Relaxed structures from a DFT study of Re on Pb's site in Pb2ZrTiO6 (R3m)

They can include metastable forms and reference structures, such as a clean host or a free molecule. Learned potentials proposed many of the starting structures, and made any amorphous part.

A periodic cell (O36Pb11ReTi6Zr6, charge +3, atomic moments summing to 1.9 μB), relaxed in r2SCAN with forces of up to 0.16 eV/Å left:
60
Lattice="5.7339 -6.621 -4.7477 -2.867 8.2762 -4.7477 5.7339 6.621 4.7477" pbc="T T T"
O 1.609 2.521 -7.556
O 4.185 2.502 -7.555
Ti 2.853 1.707 -6.071
O 4.278 0.654 -5.445
O 7.085 5.553 -5.41
O 1.42 5.69 -5.261
O 4.265 5.724 -5.304
O 5.722 -1.963 -4.997
O 2.884 3.113 -4.983
Pb 5.768 3.476 -4.861
Re 5.77 -5.917 -4.278
Zr 5.688 0.01 -3.961
Zr 8.586 5.053 -3.999
Zr 2.841 4.927 -3.861
O 8.622 7.156 -3.77
O 5.862 1.799 -2.942
O 2.899 6.774 -2.95
O 7.211 -0.796 -2.79
O 4.458 4.231 -2.793
O 7.139 4.285 -2.803
O 4.243 -0.776 -2.745
O 1.447 9.048 -2.652
Pb 5.795 -3.037 -2.638
Pb 8.348 1.652 -2.625
Pb 0.166 6.788 -2.624
O 4.296 9.139 -2.618
O 1.418 4.178 -2.55
Pb 5.587 6.575 -2.521
Pb 2.81 1.41 -2.421
Ti -0.047 3.412 -1.68
Ti 2.897 -1.703 -1.493
Ti 8.6 -1.637 -1.494
Ti 5.708 3.379 -1.537
Ti 2.875 8.311 -1.491
O 4.387 12.124 -0.678
O 4.304 2.452 -0.593
O 7.25 2.508 -0.611
O 1.471 7.259 -0.591
O 4.279 7.318 -0.558
O 7.206 7.313 -0.622
O 2.964 -0.158 -0.41
O 8.433 -0.146 -0.389
O 1.279 1.934 -0.427
O 10.274 1.938 -0.412
O 5.775 4.879 -0.421
Pb 5.792 -0.205 -0.254
O 2.909 9.768 -0.27
Pb 5.548 9.953 -0.333
Pb 8.473 4.973 -0.137
Pb 2.823 5.072 -0.118
Zr 8.471 1.667 0.823
Zr 3.049 1.71 0.86
Zr 5.687 6.698 0.909
O 2.73 3.43 1.796
O 8.705 3.435 1.773
O 5.751 8.49 1.79
O 4.245 5.716 1.97
O 7.224 5.76 1.956
Pb 5.737 3.612 2.142
O 4.347 10.879 2.077

A periodic cell (O36Pb11ReTi6Zr6, charge +1), relaxed in r2SCAN with forces of up to 0.16 eV/Å left:
60
Lattice="5.7339 -6.621 -4.7477 -2.867 8.2762 -4.7477 5.7339 6.621 4.7477" pbc="T T T"
O 4.228 2.275 -8.014
Ti 2.793 1.676 -6.237
O 4.364 0.754 -5.535
O 3.117 3.248 -5.278
O 7.015 5.638 -5.29
O 1.38 5.777 -5.291
O 4.232 5.859 -5.31
O 5.71 -1.73 -5.218
Pb 5.61 3.355 -4.819
Re -1.71 7.638 -4.784
Zr 5.646 0.063 -3.926
Zr 8.509 4.863 -3.92
Zr 2.831 4.976 -3.915
O 8.677 6.854 -3.315
O 4.048 -0.81 -2.955
O 5.567 1.802 -2.879
O 2.974 6.736 -2.853
O 4.22 9.158 -2.861
O 7.056 -0.891 -2.826
O 1.383 4.045 -2.847
O -1.347 4.321 -2.807
O 4.432 4.261 -2.849
O 7.107 4.107 -2.725
O 1.517 9.115 -2.714
Pb 5.916 -3.091 -2.578
O 7.187 9.114 -2.581
Pb 8.704 1.53 -2.466
Pb 2.93 1.734 -2.459
Pb 0.003 6.45 -2.539
Pb 5.562 6.508 -2.433
Ti 2.914 -1.671 -1.535
Ti 8.665 -1.677 -1.474
Ti 0.062 3.256 -1.502
Ti 5.784 3.32 -1.456
Ti 2.842 8.228 -1.492
O 2.986 0.116 -0.555
O 1.435 2.494 -0.585
O 9.944 2.569 -0.559
O 4.376 7.415 -0.555
O 4.215 12.317 -0.596
O 8.51 -0.003 -0.504
O 7.066 2.417 -0.502
O 4.26 2.572 -0.548
O 1.543 7.395 -0.452
O 3.013 9.862 -0.477
O 5.798 4.953 -0.395
O 7.317 7.403 -0.382
Pb 8.791 4.799 -0.287
Pb 5.981 0.011 -0.122
Pb 2.779 5.062 -0.064
Pb 5.607 9.85 -0.081
Zr 8.77 1.595 0.892
Zr 3.004 1.731 0.885
Zr 5.752 6.589 0.963
O 8.406 3.483 1.794
O 5.505 8.449 1.832
O 2.669 3.421 1.921
O 4.048 5.836 1.874
Pb 5.978 3.086 2.12
O 6.848 6.044 2.625

A periodic cell (O36Pb11ReTi6Zr6, charge +1, atomic moments summing to 1.8 μB), relaxed in r2SCAN with forces of up to 0.15 eV/Å left:
60
Lattice="5.7339 -6.621 -4.7477 -2.867 8.2762 -4.7477 5.7339 6.621 4.7477" pbc="T T T"
O 4.195 2.327 -7.99
Ti 2.8 1.655 -6.264
O 4.371 0.782 -5.502
O 5.697 -1.683 -5.273
O 3.106 3.264 -5.31
O 7.047 5.663 -5.315
O 1.405 5.79 -5.316
O 4.252 5.843 -5.308
Pb 5.614 3.343 -4.82
Re -1.709 7.636 -4.779
Zr 5.657 0.046 -3.896
Zr 8.506 4.897 -3.921
Zr 2.843 4.967 -3.918
O 8.676 6.849 -3.225
O 4.02 -0.8 -2.974
O 5.585 1.793 -2.871
O 1.352 4.095 -2.859
O 2.966 6.733 -2.869
O 4.212 9.16 -2.851
O 7.063 -0.904 -2.819
O 4.409 4.233 -2.834
O 7.085 4.124 -2.747
O 1.512 9.106 -2.726
Pb 5.96 -3.188 -2.563
O 7.169 9.114 -2.585
Pb 8.683 1.565 -2.457
Pb 2.968 1.741 -2.469
Pb 0.023 6.405 -2.438
Pb 5.58 6.528 -2.422
Ti 2.946 -1.695 -1.549
Ti 8.664 -1.664 -1.481
Ti 0.056 3.24 -1.519
Ti 5.79 3.33 -1.452
Ti 2.836 8.233 -1.497
O 2.992 0.131 -0.601
O 1.45 2.539 -0.59
O 4.237 12.279 -0.605
O 8.511 0 -0.504
O 7.093 2.427 -0.522
O 4.276 2.585 -0.544
O 9.968 2.563 -0.547
O 1.518 7.361 -0.493
O 4.373 7.417 -0.549
O 2.971 9.842 -0.468
O 5.805 4.959 -0.387
O 7.317 7.389 -0.4
Pb 8.784 4.812 -0.298
Pb 5.972 0 -0.107
Pb 2.805 5.033 -0.065
Pb 5.587 9.864 -0.088
Zr 8.751 1.605 0.894
Zr 2.992 1.707 0.869
Zr 5.751 6.593 0.971
O 8.406 3.496 1.786
O 5.535 8.455 1.833
O 2.692 3.413 1.912
O 4.043 5.846 1.866
O 4.353 10.893 1.941
Pb 5.942 3.106 2.152
O 6.799 6.029 2.667

A periodic cell (O36Pb11ReTi6Zr6, charge +1, atomic moments summing to 3.7 μB), relaxed in r2SCAN with forces of up to 0.14 eV/Å left:
60
Lattice="5.7339 -6.621 -4.7477 -2.867 8.2762 -4.7477 5.7339 6.621 4.7477" pbc="T T T"
O 4.178 2.484 -7.686
Ti 2.783 1.672 -6.203
O 4.307 0.758 -5.385
O 5.693 -1.67 -5.271
O 7.059 5.677 -5.296
O 1.384 5.771 -5.338
O 4.268 5.818 -5.33
O 3.037 3.272 -5.215
Pb 3.051 -1.748 -5.044
Pb 5.56 3.355 -4.837
Re -1.785 7.673 -4.329
Zr 5.732 0.071 -3.897
Zr 8.514 4.88 -3.913
Zr 2.803 4.983 -3.938
O 8.507 6.784 -2.954
O 4.199 -0.883 -2.882
O 5.598 1.796 -2.868
O 4.394 4.225 -2.881
O 2.917 6.751 -2.883
O 4.212 9.131 -2.883
O 7.171 -0.862 -2.846
O 1.337 4.132 -2.813
O 7.079 4.103 -2.774
O 1.533 9.14 -2.801
Pb 5.918 -3.214 -2.554
O 7.196 9.174 -2.593
Pb 8.728 1.525 -2.464
Pb 2.887 1.691 -2.476
Pb 5.566 6.478 -2.477
Pb 0.11 6.363 -2.388
Ti 2.956 -1.718 -1.711
Ti 8.671 -1.664 -1.489
Ti 0.037 3.217 -1.517
Ti 5.773 3.297 -1.492
Ti 2.865 8.268 -1.536
O 2.768 0.015 -0.556
O 1.432 2.524 -0.564
O 4.255 2.507 -0.579
O 4.33 7.486 -0.578
O 4.217 12.525 -0.551
O 8.523 0.004 -0.527
O 7.078 2.459 -0.508
O 9.959 2.578 -0.54
O 5.674 4.974 -0.517
O 1.489 7.404 -0.544
O 3.002 9.929 -0.542
O 7.207 7.485 -0.434
Pb 5.91 0.038 -0.099
Pb 2.86 5.026 -0.06
Pb 5.617 9.813 -0.129
Zr 8.749 1.571 0.881
Zr 2.967 1.722 0.86
Zr 5.786 6.563 0.897
O 2.771 3.443 1.875
O 8.477 3.404 1.871
O 4.136 5.823 1.904
O 5.602 8.415 1.874
O 4.34 10.861 1.948
O 7.225 5.768 1.957
Pb 5.92 3.19 2.181

A periodic cell (O36Pb11ReTi6Zr6, charge -1, atomic moments summing to 1.9 μB), relaxed in r2SCAN with forces of up to 0.25 eV/Å left:
60
Lattice="5.7339 -6.621 -4.7477 -2.867 8.2762 -4.7477 5.7339 6.621 4.7477" pbc="T T T"
O 4.072 2.496 -7.705
Ti 2.84 1.703 -6.248
O 4.364 0.811 -5.399
O 4.192 5.867 -5.335
O 5.798 -1.749 -5.193
O 2.972 3.282 -5.24
O 6.977 5.645 -5.241
O 1.329 5.788 -5.231
Pb 5.726 3.352 -4.815
Re -1.616 7.587 -4.331
Zr 5.649 0.038 -3.906
Zr 8.581 4.936 -3.918
Zr 2.884 4.972 -3.904
O 8.527 6.786 -2.97
O 4.234 -0.948 -2.876
O 7.162 -0.872 -2.856
O 7.152 4.021 -2.861
O 4.452 4.157 -2.874
O 4.142 9.172 -2.939
O 5.73 1.746 -2.819
O 1.428 4.067 -2.842
O 2.944 6.749 -2.849
O 1.418 9.044 -2.748
Pb 2.594 1.687 -2.567
O 7.074 9.07 -2.579
Pb 5.838 -3.115 -2.538
Pb 8.414 1.64 -2.464
Pb 0.209 6.499 -2.493
Pb 5.787 6.646 -2.43
Ti 8.663 -1.672 -1.508
Ti 2.848 -1.644 -1.526
Ti -0.033 3.285 -1.484
Ti 5.685 3.306 -1.493
Ti 2.876 8.254 -1.493
O 2.853 0.137 -0.662
O 4.14 12.428 -0.658
O 7.144 2.485 -0.57
O 10.012 2.499 -0.567
O 1.492 2.57 -0.599
O 5.813 5.003 -0.564
O 4.425 7.535 -0.595
O 2.969 9.94 -0.574
O 8.444 -0.011 -0.532
O 7.275 7.396 -0.49
O 4.337 2.607 -0.431
O 1.586 7.483 -0.4
Pb 5.936 -0.018 -0.119
Pb 2.682 4.889 -0.074
Pb 8.508 4.972 -0.069
Pb 5.716 9.879 -0.09
Zr 2.887 1.65 0.848
Zr 8.745 1.611 0.856
Zr 5.663 6.57 0.905
O 8.447 3.395 1.844
O 5.813 8.387 1.848
O 2.681 3.417 1.892
O 4.157 5.739 1.929
O 7.269 5.807 1.851
O 4.442 10.806 1.883
Pb 5.917 3.09 2.121

A periodic cell (O36Pb11ReTi6Zr6, charge -3), relaxed in r2SCAN with forces of up to 0.29 eV/Å left:
60
Lattice="5.7339 -6.621 -4.7477 -2.867 8.2762 -4.7477 5.7339 6.621 4.7477" pbc="T T T"
O 4.207 2.475 -7.418
Ti 2.899 1.719 -6.315
O 5.869 -1.672 -5.253
Pb 0.19 3.548 -5.28
O 7.132 5.543 -5.295
O 1.459 5.678 -5.324
O 4.198 0.67 -5.222
O 4.389 5.674 -5.241
O 2.791 3.156 -5.072
Pb 2.851 -1.355 -4.996
O 4.673 -4.209 -4.892
Pb 5.837 3.559 -4.92
O 6.005 8.001 -4.882
Zr 5.758 0.075 -3.921
Zr 2.925 5.008 -3.921
Zr 8.669 5.054 -3.938
O 4.346 -1.028 -2.858
Pb 8.449 1.792 -2.862
O 2.727 6.724 -2.857
O 4.22 9.024 -2.861
O 1.504 9.126 -2.873
O 7.298 -0.86 -2.79
O 5.578 1.709 -2.781
O 1.295 4.21 -2.846
O 6.958 4.188 -2.85
O 8.458 6.648 -2.755
O 4.212 4.034 -2.657
Pb 5.996 6.794 -2.652
Pb 5.6 -3.072 -2.624
O 0.31 1.596 -2.624
Pb 2.951 1.844 -2.583
Pb 0.215 6.465 -2.48
O 7.055 9.031 -2.487
Ti 2.775 -1.615 -1.601
Ti 8.656 -1.568 -1.566
Ti -0.073 3.215 -1.618
Ti 2.947 8.304 -1.57
Ti 5.738 3.363 -1.48
O 7.194 2.443 -0.555
O 1.667 2.658 -0.589
O 1.395 7.452 -0.613
O 2.855 9.905 -0.567
O 3.018 -0.057 -0.524
O 7.203 7.258 -0.476
O 4.253 7.47 -0.456
O 4.401 12.374 -0.464
O 4.417 2.374 -0.44
O 5.709 4.855 -0.379
Pb 2.666 4.767 -0.246
Pb 5.553 0.173 -0.137
Zr 8.639 1.659 0.732
Zr 2.721 1.579 0.833
Zr 5.688 6.639 0.811
O 2.977 3.38 1.839
O 7.356 5.673 1.856
Pb 5.502 3.248 2.137
O 8.684 3.24 2.071
O 4.25 10.642 2.055
O 4.514 5.568 2.173
Re 4.574 7.307 3.353

A periodic cell (O36Pb11ReTi6Zr6, charge +5), relaxed in r2SCAN with forces of up to 0.15 eV/Å left:
60
Lattice="5.7339 -6.621 -4.7477 -2.867 8.2762 -4.7477 5.7339 6.621 4.7477" pbc="T T T"
O 4.11 2.292 -7.722
Ti 2.837 1.698 -6.041
O 4.253 0.675 -5.439
O 7.097 5.632 -5.221
O 1.43 5.754 -5.248
O 4.267 5.762 -5.25
O 2.886 3.188 -5.084
O 5.716 -1.963 -4.993
Pb 5.706 3.38 -4.787
Re 5.773 -5.634 -4.396
Zr 5.695 -0.065 -4.014
Zr 8.565 4.757 -4.031
Zr 2.879 4.952 -3.855
O 7.404 8.891 -2.974
O 5.718 1.709 -2.898
O 2.905 6.767 -2.906
O 4.204 -0.829 -2.765
O 7.099 4.149 -2.752
O 4.403 4.159 -2.752
O 7.148 -0.87 -2.744
O 1.312 4.288 -2.665
Pb 0.211 6.713 -2.681
O -1.463 4.394 -2.575
O 1.487 9.022 -2.584
Pb 5.848 -2.949 -2.541
Pb 8.314 1.471 -2.549
Pb 5.569 6.532 -2.458
O 4.364 9.031 -2.516
Pb 3.131 1.494 -2.418
Ti -0.087 3.522 -1.761
Ti 2.866 -1.627 -1.458
Ti 5.757 3.385 -1.474
Ti 2.893 8.187 -1.477
Ti 8.661 -1.674 -1.433
O 7.179 7.349 -0.589
O 7.195 2.447 -0.525
O 4.307 2.452 -0.514
O 1.485 7.212 -0.548
O 4.265 7.194 -0.511
O 4.381 12.212 -0.492
O 3.012 -0.08 -0.428
O 8.428 -0.092 -0.45
O 5.785 4.862 -0.384
Pb 5.672 10.116 -0.45
Pb 5.803 -0.209 -0.313
O 1.303 2.1 -0.348
O 10.215 2.101 -0.327
O 2.941 9.671 -0.214
Pb 8.484 4.935 -0.055
Pb 2.899 5.019 -0.074
Zr 8.397 1.611 0.883
Zr 3.131 1.679 0.946
Zr 5.704 6.767 0.97
O 8.648 3.31 1.939
O 4.207 5.67 1.938
O 7.22 5.676 1.926
O 5.634 8.515 1.909
O 2.741 3.348 1.951
Pb 5.782 3.696 2.158
O 5.755 6.215 4.15

A periodic cell (O36Pb11ReTi6Zr6, charge -2, atomic moments summing to 1 μB), relaxed in r2SCAN with forces of up to 0.21 eV/Å left:
60
Lattice="5.7339 -6.621 -4.7477 -2.867 8.2762 -4.7477 5.7339 6.621 4.7477" pbc="T T T"
O 3.974 2.581 -7.612
Ti 2.857 1.691 -6.266
O 4.32 0.79 -5.373
O 7.005 5.647 -5.261
O 4.214 5.789 -5.335
O 2.813 3.271 -5.183
O 1.323 5.803 -5.224
O 5.819 -1.788 -5.148
Pb 0.158 3.186 -4.927
Pb 5.866 3.451 -4.818
Re -1.65 7.578 -4.204
Zr 5.689 0.044 -3.92
Zr 2.9 4.964 -3.885
Zr 8.722 5.043 -3.931
O 4.235 -0.918 -2.886
O 7.208 4.003 -2.911
O 4.458 4.135 -2.861
O 2.951 6.778 -2.864
O 8.364 6.821 -2.878
O 4.12 9.212 -2.945
O 7.157 -0.904 -2.831
O 5.767 1.73 -2.809
O 1.433 4.073 -2.813
O 1.437 9.099 -2.725
Pb 5.912 -3.166 -2.566
Pb 2.58 1.634 -2.589
Pb 8.393 1.847 -2.55
Pb 0.216 6.506 -2.52
Pb 5.844 6.709 -2.458
O 6.977 9.083 -2.541
Ti 2.897 -1.678 -1.595
Ti 8.663 -1.646 -1.512
Ti -0.029 3.275 -1.49
Ti 5.654 3.298 -1.492
Ti 2.888 8.284 -1.49
O 2.782 0.049 -0.705
O 4.177 12.504 -0.725
O 1.503 2.536 -0.596
O 7.164 2.482 -0.59
O 10.039 2.458 -0.56
O 5.809 4.978 -0.564
O 4.422 7.565 -0.595
O 2.96 9.987 -0.576
O 8.431 -0.077 -0.46
O 7.211 7.416 -0.462
O 4.34 2.535 -0.446
O 1.605 7.53 -0.366
Pb 5.952 -0.015 -0.124
Pb 2.659 4.793 -0.074
Pb 8.483 5.029 -0.101
Zr 2.828 1.529 0.841
Zr 8.723 1.637 0.824
Zr 5.641 6.573 0.893
O 8.482 3.418 1.823
O 7.274 5.806 1.794
O 2.672 3.377 1.865
O 4.164 5.708 1.939
O 5.839 8.37 1.86
O 4.417 10.758 1.945
Pb 5.815 3.086 2.132

A periodic cell (O36Pb11ReTi6Zr6, atomic moments summing to 0.9 μB), relaxed in r2SCAN with forces of up to 0.19 eV/Å left:
60
Lattice="5.7339 -6.621 -4.7477 -2.867 8.2762 -4.7477 5.7339 6.621 4.7477" pbc="T T T"
O 4.168 2.353 -7.95
Ti 2.807 1.669 -6.265
O 4.381 0.769 -5.527
O 3.118 3.257 -5.292
O 7.007 5.633 -5.298
O 1.381 5.776 -5.28
O 4.233 5.854 -5.316
O 5.689 -1.748 -5.195
Pb 3.075 -1.81 -5.027
Pb 5.626 3.347 -4.817
Re -1.679 7.611 -4.709
Zr 5.656 0.049 -3.932
Zr 8.515 4.91 -3.923
Zr 2.834 4.963 -3.921
O 8.615 6.861 -3.215
O 4.054 -0.807 -2.963
O 5.568 1.79 -2.876
O 1.377 4.048 -2.853
O 2.986 6.731 -2.866
O 4.198 9.171 -2.866
O 7.067 -0.897 -2.821
O 7.108 4.097 -2.751
O -1.345 4.322 -2.82
O 4.437 4.256 -2.848
O 1.48 9.073 -2.721
Pb 5.918 -3.125 -2.573
Pb 0.032 6.463 -2.578
O 7.144 9.131 -2.55
Pb 8.702 1.545 -2.471
Pb 2.942 1.707 -2.465
Pb 5.579 6.512 -2.423
Ti 2.893 -1.665 -1.52
Ti 8.657 -1.673 -1.484
Ti 0.068 3.264 -1.504
Ti 5.783 3.319 -1.46
Ti 2.843 8.23 -1.484
O 2.998 0.159 -0.604
O 1.455 2.538 -0.588
O 9.948 2.555 -0.565
O 4.39 7.428 -0.566
O 4.186 12.268 -0.648
O 8.505 -0.008 -0.503
O 7.078 2.413 -0.525
O 4.271 2.6 -0.536
O 2.979 9.845 -0.468
O 5.808 4.961 -0.402
O 1.565 7.388 -0.431
O 7.332 7.398 -0.379
Pb 5.968 0.006 -0.113
Pb 2.802 5.035 -0.058
Pb 5.589 9.849 -0.095
Zr 8.754 1.604 0.89
Zr 2.972 1.702 0.873
Zr 5.783 6.588 0.981
O 8.403 3.482 1.775
O 5.511 8.447 1.834
O 2.683 3.424 1.905
O 4.058 5.837 1.87
Pb 5.961 3.116 2.129
O 6.877 6.012 2.599

A periodic cell (O36Pb11ReTi6Zr6, atomic moments summing to 2.8 μB), relaxed in r2SCAN with forces of up to 0.28 eV/Å left:
60
Lattice="5.7339 -6.621 -4.7477 -2.867 8.2762 -4.7477 5.7339 6.621 4.7477" pbc="T T T"
O 4.084 2.53 -7.697
Ti 2.817 1.712 -6.225
O 4.357 0.803 -5.405
O 4.202 5.847 -5.345
O 5.805 -1.725 -5.206
O 2.974 3.28 -5.229
O 6.979 5.635 -5.234
O 1.307 5.799 -5.232
Pb 5.687 3.342 -4.833
Re -1.751 7.631 -4.273
Zr 5.664 0.045 -3.923
Zr 8.568 4.887 -3.92
Zr 2.89 4.983 -3.896
O 8.466 6.758 -2.957
O 7.173 -0.88 -2.872
O 4.461 4.155 -2.879
O 4.155 9.175 -2.935
O 4.235 -0.929 -2.837
O 5.751 1.745 -2.834
O 7.169 4.01 -2.828
O 1.438 4.059 -2.845
O 2.963 6.752 -2.847
O 1.431 9.043 -2.764
Pb 5.925 -3.159 -2.572
O 7.085 9.074 -2.575
Pb 8.425 1.62 -2.461
Pb 2.585 1.686 -2.539
Pb 0.163 6.503 -2.518
Pb 5.765 6.65 -2.445
Ti 2.941 -1.701 -1.648
Ti 8.675 -1.67 -1.49
Ti -0.026 3.288 -1.473
Ti 5.7 3.3 -1.504
Ti 2.889 8.252 -1.507
O 2.706 0.053 -0.625
O 7.147 2.481 -0.556
O 10.015 2.515 -0.552
O 1.489 2.583 -0.577
O 5.821 4.984 -0.565
O 4.412 7.521 -0.584
O 2.995 9.958 -0.584
O 4.15 12.543 -0.634
O 8.455 -0.017 -0.517
O 4.335 2.535 -0.472
O 7.272 7.389 -0.481
O 1.585 7.475 -0.418
Pb 8.442 5.003 -0.165
Pb 5.936 0.012 -0.112
Pb 2.678 4.955 -0.085
Pb 5.734 9.886 -0.067
Zr 2.934 1.695 0.844
Zr 8.755 1.603 0.851
Zr 5.663 6.571 0.917
O 7.278 5.77 1.808
O 2.704 3.403 1.901
O 8.46 3.392 1.892
O 4.16 5.731 1.938
O 5.812 8.382 1.865
O 4.449 10.819 1.883
Pb 5.927 3.131 2.147

A periodic cell (O36Pb11ReTi6Zr6, charge +2, atomic moments summing to 0.9 μB), relaxed in r2SCAN with forces of up to 0.17 eV/Å left:
60
Lattice="5.7339 -6.621 -4.7477 -2.867 8.2762 -4.7477 5.7339 6.621 4.7477" pbc="T T T"
O 4.214 2.276 -8.037
Ti 2.785 1.66 -6.21
O 4.355 0.745 -5.516
O 5.722 -1.699 -5.252
O 3.11 3.238 -5.264
O 7.067 5.673 -5.325
O 1.431 5.78 -5.321
O 4.267 5.828 -5.296
Pb 5.617 3.345 -4.822
Re -1.799 7.695 -4.826
Zr 5.659 0.052 -3.905
Zr 8.513 4.864 -3.929
Zr 2.857 4.971 -3.898
O 8.692 6.863 -3.32
O 4.014 -0.798 -2.951
O 5.582 1.799 -2.882
O 4.228 9.161 -2.863
O 7.035 -0.914 -2.803
O 1.372 4.078 -2.846
O 4.419 4.236 -2.823
O 2.98 6.738 -2.848
O 7.096 4.133 -2.732
O 1.524 9.128 -2.704
Pb 5.977 -3.155 -2.587
O 7.192 9.095 -2.581
Pb 8.676 1.558 -2.455
Pb 2.965 1.748 -2.472
Pb -0.002 6.399 -2.473
Pb 5.576 6.525 -2.458
Ti 3.01 -1.72 -1.553
Ti 8.672 -1.672 -1.483
Ti 0.056 3.235 -1.518
Ti 2.829 8.231 -1.511
Ti 5.793 3.332 -1.448
O 2.95 0.061 -0.565
O 1.43 2.479 -0.591
O 4.272 2.539 -0.555
O 4.385 7.423 -0.555
O 4.277 12.368 -0.572
O 8.515 -0.003 -0.502
O 7.089 2.431 -0.505
O 9.96 2.57 -0.546
O 1.534 7.385 -0.467
O 3.026 9.873 -0.487
O 5.792 4.949 -0.383
O 7.303 7.388 -0.377
Pb 8.782 4.798 -0.311
Pb 6.007 0.012 -0.132
Pb 2.764 5.038 -0.084
Pb 5.616 9.86 -0.093
Zr 8.779 1.594 0.897
Zr 3.014 1.713 0.871
Zr 5.684 6.613 0.922
O 8.424 3.496 1.821
O 4.008 5.842 1.843
O 5.503 8.479 1.811
O 2.681 3.4 1.913
O 4.353 10.939 1.969
Pb 5.966 3.079 2.143
O 6.664 6.123 2.751

A periodic cell (O36Pb11ReTi6Zr6, charge +2, atomic moments summing to 2.8 μB), relaxed in r2SCAN with forces of up to 0.12 eV/Å left:
60
Lattice="5.7339 -6.621 -4.7477 -2.867 8.2762 -4.7477 5.7339 6.621 4.7477" pbc="T T T"
O 4.288 2.469 -7.532
Ti 2.831 1.628 -6.119
O 4.285 0.601 -5.433
O 7.1 5.6 -5.362
O 1.398 5.625 -5.262
O 4.285 5.648 -5.332
O 5.831 -1.953 -5.038
O 2.919 3.082 -5.031
Pb 5.72 3.535 -4.92
Re 5.763 -5.861 -4.22
Zr 8.575 5.168 -3.962
Zr 5.678 0.031 -3.929
Zr 2.82 4.902 -3.886
O 8.633 7.136 -3.404
O 2.962 6.729 -2.958
O 5.864 1.788 -2.94
O 4.29 -0.887 -2.752
O 7.204 -0.848 -2.787
O 4.517 4.236 -2.84
O 7.244 4.176 -2.786
O 7.265 9.128 -2.751
Pb 8.322 1.905 -2.71
O -1.325 4.225 -2.712
O 1.494 9.026 -2.734
O 4.276 9.107 -2.678
Pb 5.816 -3.022 -2.601
Pb 5.513 6.65 -2.592
Pb 0.038 6.846 -2.624
Pb 2.6 1.52 -2.534
O 1.52 4.05 -2.53
Ti -0.041 3.385 -1.652
Ti 2.912 -1.666 -1.501
Ti 8.596 -1.585 -1.513
Ti 5.682 3.368 -1.538
Ti 2.85 8.319 -1.495
O 4.319 2.475 -0.598
O 7.218 2.463 -0.606
O 1.472 7.281 -0.588
O 4.29 7.34 -0.571
O 7.236 7.283 -0.567
O 4.353 12.198 -0.642
O 1.323 1.939 -0.49
O 3.033 -0.189 -0.391
O 10.268 2.011 -0.448
O 5.814 4.863 -0.405
O 8.417 -0.2 -0.327
O 2.927 9.786 -0.323
Pb 5.511 9.99 -0.347
Pb 5.756 -0.115 -0.179
Pb 8.411 4.974 -0.111
Pb 2.721 5.056 -0.146
Zr 3.028 1.71 0.82
Zr 8.5 1.669 0.807
Zr 5.637 6.661 0.882
O 2.762 3.417 1.788
O 8.602 3.415 1.802
O 5.835 8.453 1.766
O 7.245 5.79 1.949
O 4.248 5.708 2.003
Pb 5.754 3.575 2.173

A periodic cell (O36Pb11ReTi6Zr6, charge +4, atomic moments summing to 1 μB), relaxed in r2SCAN:
60
Lattice="5.7339 -6.621 -4.7477 -2.867 8.2762 -4.7477 5.7339 6.621 4.7477" pbc="T T T"
O 4.11 2.314 -7.707
Ti 2.854 1.737 -6.07
O 4.274 0.767 -5.385
O 7.096 5.649 -5.221
O 1.423 5.737 -5.231
O 4.26 5.782 -5.246
O 5.741 -1.835 -5.09
O 2.78 3.23 -5.115
Pb 0.076 3.393 -4.888
Pb 5.777 3.391 -4.786
Re 5.752 -5.696 -4.44
Zr 8.601 4.76 -4.014
Zr 5.691 0.015 -3.937
Zr 2.906 4.945 -3.821
O 7.37 8.906 -2.973
O 5.85 1.771 -2.864
O 2.831 6.725 -2.859
O 4.254 -0.861 -2.762
O 7.196 -0.873 -2.8
O 4.422 4.136 -2.768
O 1.319 4.18 -2.723
O 7.1 4.256 -2.749
O 1.429 8.976 -2.655
O 4.209 9.046 -2.692
Pb 0.229 6.716 -2.566
Pb 5.784 -2.923 -2.508
Pb 8.389 1.482 -2.473
Pb 2.899 1.443 -2.362
Pb 5.662 6.465 -2.435
Ti -0.057 3.461 -1.635
Ti 5.739 3.335 -1.465
Ti 2.905 8.206 -1.47
Ti 2.876 -1.684 -1.425
Ti 8.638 -1.669 -1.422
O 7.2 7.345 -0.642
O 2.982 -0.064 -0.48
O 8.436 -0.046 -0.5
O 4.317 2.445 -0.507
O 7.23 2.504 -0.518
O 1.471 7.258 -0.545
O 4.282 7.296 -0.531
O 4.374 12.235 -0.48
O 1.291 2.197 -0.393
O 10.224 2.204 -0.371
O 5.769 4.9 -0.436
O 2.821 9.721 -0.28
Pb 5.774 -0.125 -0.128
Pb 8.503 4.92 -0.045
Pb 2.84 5.027 -0.03
Zr 8.449 1.631 0.914
Zr 3.045 1.69 0.936
Zr 5.702 6.693 0.941
O 5.772 8.458 1.846
O 8.642 3.357 1.916
O 4.206 5.668 1.915
O 7.257 5.692 1.898
O 2.776 3.364 1.962
O 4.293 10.816 2.117
Pb 5.777 3.65 2.211
O 5.742 6.181 4.081
